Compound, Symmetry, Case, Functional, Remark, Computed band-gap energy [eV], experiment
zinc-blende CdTe, F-43m, at p = 6 GPa, PBE0, -, 2.60, "CdTe (zinc blende, F-43m) at ambient pressure: band gap = 1.5 eV"
zinc-blende GaP, F-43m, "-3% biaxial strain parallel to (111), zero out-of-plane strain", GW (G0W0 from PBEsol), -, 1.82, unstrained GaP (F-43m): band gap = 2.26 eV (approximate)
rhombohedral ordered Mg0.5Zn0.5Se, R-3m, -, HSE06@PBE, -, 1.15, -
half-Heusler ZrCoAs, -, -, AM05, -, 1.25, -
2H-MoSSe, -, -, LDA, -, 0.72, "MoSSe (P3m1): optical gap = 1.68 eV (film, 1 layer, photoluminescence)"
hcp Y, P63/mmc, at 1.5 GPa, r2SCAN, -, 0.00, "Y (α, P63/mmc) at ambient pressure: band gap = 0 eV (a metal, no gap)"
B1 ZnO, -, -, GW (G0W0 from PBE), -, 2.36, "ZnO (phase not stated): band gap = 3.4 eV (bulk, experimental value)"
tetragonal BeSnS2, P-4m2, -, LDA, -, 0.00, -
rock-salt RbBr, Fm-3m, -, GW (G0W0 from PBE), -, 6.95, band gap = 7.7 eV (single crystal)
body-centered tetragonal In, -, at p = 2 GPa, r2SCAN, doubtful: it relaxed to a cell whose proportions differ from the given one's by over 8%, 0.00, "In (I4/mmm) at ambient pressure: band gap = 0 eV (a metal, no gap)"
hexagonal Li3P, P63/mmc, "biaxial ε_∥ = +1%, (0001) plane", GW (G0W0 from PBE), -, 1.51, -
diamond cubic Si, Fd-3m, -, GW (G0W0 from LDA), -, 1.14, band gap = 1.1 eV (diamond cubic)
rhombohedral NaYS2, R-3m, -, HSE06, -, 3.23, "NaYS2 (R-3m): band gap = 4.01 eV (doped, band edge in photoluminescence excitation)"
rock-salt SrTe, Fm-3m, -, MS2, -, 2.05, smallest direct gap = 3.6 eV (optical spectroscopy)
hexagonal AuAl3, P63/mmc, -, PBEsol, -, 0.00, -
dhcp Ag, -, at p = 2.5 GPa, LDA, -, 0.00, "Ag (phase not stated) at ambient pressure: band gap = 0 eV (a metal, no gap)"
cubic LaIn3, Pm-3m, "under uniaxial strain of +4.5% in the [110] direction, other dimensions fixed", PBE+D3(BJ), -, 0.00, "unstrained LaIn3 (AuCu3 type, Pm-3m): band gap = 0 eV (a metal, no gap)"
D022 NbPd3, I4/mmm, +1.2% [001]/[110] shear strain, BLYP, -, 0.00, -
tetragonal Ti2MoRu, P4/mmm, -, r2SCAN, -, 0.00, -
tetragonal SnGeSi4, I-4m2, "biaxial ε_∥ = +4.5%, (001) plane", HSE06, -, 0.26, -
cubic BaF2, Fm-3m, at p = 4 GPa, GW (G0W0 from PBEsol), -, 9.96, BaF2 (Fm-3m) at ambient pressure: band gap = 10.59 eV
monoclinic ordered Ta0.75Nb0.25P, C2, -, PBEsol, -, 0.00, -
wurtzite BN, -, "biaxial ε_∥ = +2%, (10-10) plane", r2SCAN, -, 5.65, "unstrained BN (hexagonal, P63/mmc): band gap = 6.5 eV (approximate value)"
zinc-blende CdS, F-43m, -, LDA, -, 0.86, "band gap = 2.42 eV (sphalerite, 298 K)"